Simulation summary

Calculations on CsHgBr₃ in Pm3̄m with PW91 yield a ΔHf of -1.29 eV atom⁻¹.
Calculations on LuBi₂O₄Cl in P4/mmm with PBE yield a calculated VBM–CBM gap of 1.24 eV.
Calculations on Cu in Fm3̄m ((001)-plane biaxial strain: -2.25%) with PBEsol yield a ρph(300 K) in the ab plane of 1.614 uOhm cm, a phonon contribution to the c-axis resistivity at 300 K of 1.600 uOhm cm, a λ of 0.116 and a 300 K electron mean free path of 41.43 nm. In the lab, unstrained Cu (Fm-3m) shows an electron–phonon coupling constant of 0.13 (average over Fermi surface). In the lab, unstrained Cu (fcc, Fm-3m) shows a resistivity of 1.7 μΩ cm (bulk) and a resistivity of 1.69 μΩ cm (298 K).
Calculations on cubic AlP with GW (G0W0@PBE) yield a calculated VBM–CBM gap of 2.36 eV. As measured, it has a band gap of 2.45 eV (300 K, indirect absorption edge).
Calculations on ZrTi2C3 in P-3m1 with PBE (remark: doubtful: it includes the strain energy of another functional's geometry) yield a ΔHf of -0.85 eV atom⁻¹.
With mBJ, we obtain for wurtzite AlN (+2% [112̄0] uniaxial strain) a calculated VBM–CBM gap of 5.19 eV. In experiments on unstrained AlN (wurtzite, P63mc), the band gap is 6.2 eV (300 K, direct).
With PBEsol, we obtain for Cr3Si-type Mo₃Os a density of states N(E) averaged over approximately EF ± 0.2 eV of 1.012 states/eV per atom.
Calculations on zinc-blende InP in F4̄3m (pressurized to 6 GPa) with GFN1-xTB (tight binding) yield an atomic volume of 24.8 Å³/atom. Measurements on InP (F-43m) at ambient pressure find a volume of 25.41 Å³/atom (diffraction).
Calculations on Sn₃SiC₄ in P4̄3m with PET-OMAD-S (machine-learned potential) yield an aggregate compressional wave velocity VP of 6.505 km/s, an aggregate shear-wave velocity VS of 3.746 km/s and an elastic Debye temperature θD of 509.9 K.
With PW91, we obtain for hcp Tc an atomic volume of 14.6 Å³/atom. In the lab, it shows a volume of 14.30 Å³/atom (diffraction).
Calculations on rock-salt LiCl in Fm-3m (at 2.5 GPa) with PBEsol yield a νH of 0.236, an aggregate compressional wave velocity VP of 6.064 km/s, an aggregate shear-wave velocity VS of 3.563 km/s and an elastic Debye temperature θD of 474.4 K. Experimentally, LiCl (Fm-3m) at ambient pressure has a longitudinal speed of sound of 5.26 km/s (298 K), a transverse speed of sound of 3.06 km/s (at 298 K) and a Debye temperature of 420 K (from measurements near half the Debye temperature). Experimentally, LiCl (rock salt, Fm-3m) at ambient pressure has a Poisson's ratio of 0.248 (295 K, Hill average of measured single-crystal constants, ultrasonic pulse).
With BLYP+D3, we obtain for fluorite CdF₂ in Fm3̄m a calculated VBM–CBM gap of 2.88 eV. Experiment gives CdF2 (Fm-3m) a band gap of 8.0 eV (approximate).